Calculations on zinc tungsten oxide (No. 227) with HSE06 yield a theoretical band gap Eg of 6.26 eV.

Calculations on antimony orthophosphate (No. 11) with HSE06 yield a theoretical band gap Eg of 5.56 eV.

Calculations on cubic perovskite RbPdF3 with HSE06 yield a theoretical band gap Eg of 3.61 eV.

Calculations on BaPt4Se6 (C2/m) with HSE06 yield a theoretical band gap Eg of 0.95 eV.

With r²SCAN+rVV10, we obtain for Tl2BaCr2O8 (No. 166) a theoretical band gap Eg of 2.53 eV.

Calculations on LiLa(CO3)2 (No. 15) with HSE06 yield a theoretical band gap Eg of 6.95 eV.

Calculations on KTaWO6 (No. 46) with DD-r²SCANH with spin-orbit coupling yield a theoretical band gap Eg of 5.68 eV.

In the lab, Zr2N2S (P63/mmc) shows an optical gap of 2.9 eV (film, nanostructure, 99 nm, ellipsometry). With HSE06, we obtain for alpha-Zr2N2S a theoretical band gap Eg of 1.42 eV.

With HSE06, we obtain for B2S2O9 (No. 5) a theoretical band gap Eg of 9.09 eV.

Calculations on vacancy-ordered double perovskite rubidium hexaiodopalladate(IV) with HSE06 yield a theoretical band gap Eg of 0.55 eV.

With HSE06, we obtain for Ba2AuP (No. 166) a theoretical band gap Eg of 1.19 eV.

With PBE, we obtain for CsNdO2 (No. 194) (remark: 4f levels left out) a theoretical band gap Eg of 2.93 eV.

Calculations on Y2Mg7S10 (No. 2) with PBE yield a theoretical band gap Eg of 2.49 eV.

With DD-r²SCANH with spin-orbit coupling, we obtain for Rb3YCl6 (P21/c) a theoretical band gap Eg of 8.82 eV.

With DD-r²SCANH with spin-orbit coupling, we obtain for Na2Cd4S5 (No. 156) a theoretical band gap Eg of 2.65 eV.

Calculations on SiB2O5 (I-4) with DD-r²SCANH yield a theoretical band gap Eg of 12.13 eV.

With HSE06, we obtain for Sr2ScAsO6 (No. 225) a theoretical band gap Eg of 5.35 eV.

Calculations on Y5CAs3 (No. 160) (no spin) with r2SCAN yield a theoretical band gap Eg of 0.00 eV.

With GW (G0W0 from HSE06), we obtain for Cs5Pb3F15 (No. 160) (start: HSE06) a theoretical band gap Eg of 4.74 eV.

Calculations on strontium lanthanum gallate (No. 107) with r2SCAN yield a theoretical band gap Eg of 3.75 eV.

As measured, CrO(OH) (phase not stated) has an optical gap of 3.0 eV (n-type inner layer of passive film on Cr, pH 8.5 buffer, photocurrent spectroscopy). With r²SCAN+U, we obtain for chromium(III) oxyhydroxide (No. 31) a theoretical band gap Eg of 2.86 eV.

With r2SCAN, we obtain for BaCuF4 (R-3) a theoretical band gap Eg of 1.60 eV.

Experiment gives Li3VO4 (Pmn21) an optical gap of 3.87 eV (single crystal, UV-visible transmission edge). Calculations on Li3VO4 (P2/c) with PBE yield a theoretical band gap Eg of 2.21 eV.

Calculations on alpha-ferric orthophosphate (No. 152) with PBE yield a theoretical band gap Eg of 1.50 eV.